Computed values

Q: What does LAK give for tetragonal Ga2SbSe4 (space group I4/m)?
A: The density of states within about 0.4 eV of the Fermi level is 0.377 states/eV per atom.

Q: What does r²SCAN give for MnP-type NiSi (space group Pnma) (-1% biaxial strain in the (100) plane)?
A: The lowest optical phonon at the zone centre (negative if imaginary) is 166.8 cm⁻¹.

Task: estimate the r2SCAN+SOC result for tetragonal BeSiBi2 (space group I-42d).
Answer: volume 27.3 Å³/atom

In experiments on PtCu3 (Pm-3m), the formation enthalpy is -43.19 kJ/mol (powder, direct synthesis calorimetry).
Task: estimate the r²SCAN result for monoclinic PtCu3 (space group C2/m).
Answer: formation energy -0.12 eV/atom